| Crystal | Symmetry | System | Theory | Remark | Result | lab value |
|---|---|---|---|---|---|---|
| AlNi7 | I4/mmm, no. 139 | - | GAM | - | magnetization M 0.36 Bohr magnetons per atom | - |
| BiSeBr | - | neutral bismuth vacancy defect in a sheet, calculated in a cell of 36 atoms | r²SCAN | - | total spin magnetic moment of the cell 3 μB; max. atomic spin moment m_s 0.465 μB | - |
| Ni2Co | Immm, no. 71 | neutral antisite nickel on the cobalt sublattice, calculated in a cell of 27 atoms | GGA-PBEsol | - | density of states within about 0.4 eV of the Fermi energy 1.179 states/eV per atom; near-E_F spin polarization -64.27 %; total spin magnetic moment of the cell 24.88 μB; max. atomic spin moment m_s 1.745 μB | - |
| Sc2MgB6 | P6/mmm, no. 191 | - | TM | - | mean atomic volume 9.7 Å^3/atom | - |
| WBa2O5 | Pnma, no. 62 | substitutional lithium on the tungsten site, site fraction 1/4 | MS1 | - | total spin magnetic moment of the cell 1.002 μB; max. atomic spin moment m_s 0.403 μB | - |
| K2ZnTe2 | C2/c | neutral K interstitial, 30-atom cell, from the pure elements | HSE | doubtful: it includes the strain energy of another functional's geometry | formation energy 1.34 eV | - |
| rhombohedral graphite (C) | R-3m | Li substituting for C, 1 in 64 | HSE | doubtful: it includes the strain energy of another functional's geometry | substitutional energy 6.89 eV | - |
| UCu2Si2 | I4/mmm | (100) surface, 3.9 Å film | HSE | - | calculated bandgap 0.00 eV | bulk UCu2Si2 (I4/mmm): band gap 0 eV (a metal, no gap) |
| NiTa | P4/nmm, no. 129 | - | HSE | - | density of states within about 0.2 eV of the Fermi energy 0.412 states/eV per atom; mean Fermi velocity ⟨v_F⟩ 5.719 10⁵ m/s | - |
| HgB2SnO6 | R-3, no. 148 | neutral antisite boron on the mercury sublattice, 40-atom cell, chemical potentials of the pure elements | LDA | doubtful: it includes the strain energy of another functional's geometry | formation energy 0.09 eV | - |
| AgAuCa2 | Fm-3m, no. 225 | neutral gold vacancy defect, calculated in a cell of 32 atoms | r²SCAN+SOC | - | density of states within about 0.4 eV of the Fermi energy 0.591 states/eV per atom | - |
| Al3Ta5 | Fmmm, no. 69 | substitutional hafnium on the tantalum site (14-fold site), site fraction 1/20 | HSE03 | - | density of states within about 0.4 eV of the Fermi energy 0.424 states/eV per atom | - |
| Zn4Cu4Ca(101) surface | I4/m, no. 87 | 15.1-Å-thick slab | PET-MAD-S 1.6 (machine-learned potential) | - | surface energy σ 1.29 J m-2 | - |
| V4N | Pm-3m | - | GGA-PBEsol | - | lattice constant a 3.884 Å; density ρ 6.172 g/cc; average nearest-neighbour interatomic distance 2.103 Å; average distance from V to its 2 nearest neighbors 2.143 Å | - |
| In4Au5Co | Cm, no. 8 | - | PET-OMat-S (machine-learned potential) | without LO-TO splitting | ω_max(Γ) 179 cm^-1 | - |
| AlFe3V2 | - | (101)-oriented film, around 11 Å thick, {310} surface in the parent cubic setting, substitutional Ni on the outermost Fe sites | GGA-PBEsol | doubtful | WF 4.17 eV | - |
| Cu2SiS3 | - | (010)-oriented film, ~11 Å thick, indexed on the ordered crystal's axes, outermost S replaced by O | GGA-PBEsol | - | average nearest-neighbour interatomic distance 1.970 Å; thickness between the outermost atoms 7.900 Å; minimum distance d_min from a substitution site to any atom in the rest of the slab 1.618 Å | - |
| WMoTi6Si8 | Cmmm, no. 65 | - | LDA | doubtful: it includes the strain energy of another functional's geometry | heat of formation -0.48 eV/atom | - |
| chalcopyrite GaCuTe2 | - | substitutional antimony on the gallium site, site fraction 1/10 | HSE | doubtful: the step to a band edge, which was taken from another method's bands, may not hold here | calculated widest gap in the density of states around E_F 1.278 eV; calculated energy gap between occupied and unoccupied states 1.278 eV | undoped GaCuTe2 (chalcopyrite, I-42d): band gap 1.24 eV |
| Sn4TiSe10 | C2/m, no. 12 | two-dimensional crystal, 2 ML | HSE06+D3 | - | energy of cleavage 0.23 J m-2 | - |
| Ga3Al4P4As3 | R3m | Te substituting for P (site 2 of 4), 1 in 12 | SevenNet-0 (machine-learned potential) | - | substitutional energy 0.31 eV | - |
| Ca2CdAsBi | Cmc21, no. 36 | - | GGA-PBEsol | - | calculated bandgap 0.28 eV | - |
| HgAgSBr | Pmma, no. 51 | - | HSE | - | calculated widest gap in the density of states around E_F 2.474 eV; calculated energy gap between occupied and unoccupied states 2.474 eV | - |
| PbLi2GeS3Se | Cm, no. 8 | - | LDA | doubtful: it includes the strain energy of another functional's geometry | heat of formation -0.87 eV/atom | - |
| Rb2NbVO2I8 | P-1 | - | r²SCAN+D3(BJ) | - | magnetization M 0.05 Bohr magnetons per atom | - |
| Zn4SSe2Te | R3m | As substituting for S, 1 in 4 | GGA-PBEsol | doubtful | total spin magnetic moment of the cell 0.351 μB; max. atomic spin moment m_s 0.030 μB | - |
| SiGe | Pmm2, no. 25 | neutral silicon vacancy defect (site 1 of 5), calculated in a cell of 64 atoms | r²SCAN | doubtful: a label or description may not fit the structure that was computed | mean outward displacement of first-shell atoms from the defect site -0.546 Å | - |
| Ti4HfSe8Te2 | P-3m1, no. 164 | substitutional aluminum on the titanium site (site 1 of 2), site fraction 1/12 | HSE06+D3(BJ) | - | density of states within about 0.4 eV of the Fermi energy 0.196 states/eV per atom | - |
| Au6RhZr2(010) surface | C2/m, no. 12 | 3.8-Å-thick slab | HSE | doubtful: it includes the strain energy of another functional's geometry | surface energy σ 1.40 J m-2 | - |
| Al6CuNi4Pt | P4mm, no. 99 | - | AM05 | - | density of states within about 0.4 eV of the Fermi energy 0.352 states/eV per atom | - |
| CdZn3Se2Te2 | R3m | (11-20) surface, 6.3 Å film | HISS | - | electron affinity (EA) 3.37 eV | - |
| AlOCl | - | neutral oxygen vacancy defect in a sheet, calculated in a cell of 24 atoms | HISS | - | electron affinity (EA) 3.61 eV | - |